Computed values

Crystal	Space group	System	Method	Remark	Theoretical VBM–CBM gap [eV]	experiment
BiSbSe3	-	nanosheet	HSE06@PBE	-	1.15	-
Hf2Zr2CN3	R3m	+2% uniaxial strain along [0001]	PBEsol	-	0.00	-
KBr	#225	using the KCl cell parameters	HSE06@PBE	-	5.83	unstrained KBr (Fm-3m): band gap 7.5 eV
Sn2CdMgO6	#8	-	r2SCAN	-	1.73	-
CrBe2	#194	-0.8% equibiaxial strain in (10-10)	PBE	doubtful	0.00	-
ReSeTe	#187	-	rVV10	-	0.00	-
BaCaFe2O6	P4/mmm	no spin	RPBE	-	0.00	-
CoCuAl2	P2/m	-	revPBE	-	0.00	-
Ge4STe3	Pm	+2.25% biaxial strain in the (001) plane	HSE06@PBE	-	0.73	-
κ-carbide AlCo3C	-	shear strain of +3% between the [110] and [001] directions	PBEsol	-	0.00	-
Al3In3N2P4	#156	-	PBEsol	-	0.00	-
GaInCu2O4	#164	+1% [0001] uniaxial strain	GW (G₀W₀@PBE)	-	1.54	-
2H-SiC	#186	starting prototype: wurtzite	PBE+D3(BJ)	-	2.31	band gap 3.33 eV (optical)
AgCu7O4	P2/m	-	HSEsol	-	1.83	-
AlGaIn6N8	#6	at a pressure of 3 GPa	GLLB-SC	-	0.73	-
Ti2TaC3	#164	-	PBE	-	0.00	-
Ni2GeSi	Pmn21	-3.6% uniaxial strain along [100], other dimensions held	RPBE	-	0.00	-
FeCd2ClBr5	#156	-2.25% equibiaxial strain in (0001)	PBE+rVV10L	-	0.00	-
Ga6NP5	#21	+2.4% biaxial strain in (001), no Poisson relaxation	HSE06@PBE	-	1.26	-
BiRu3Hf3AsP	#174	at a pressure of 10 GPa	PBE	-	0.00	-
VCaSi	#129	using the CaMnSi cell parameters	r2SCAN	-	0.00	-
Al2RhCu	#123	at a pressure of 12 GPa	LDA	-	0.00	-
HgCd4Te5	#156	-	PBEsol	doubtful: the gap is so narrow that the bands may be crossed or inverted	0.13	HgCd4Te5 (alloy, F-43m): band gap 1.05 eV (300 K, optical transmission)
TaWMoRu	F-43m	+3% biaxial strain in the (001) plane	PW91	-	0.00	-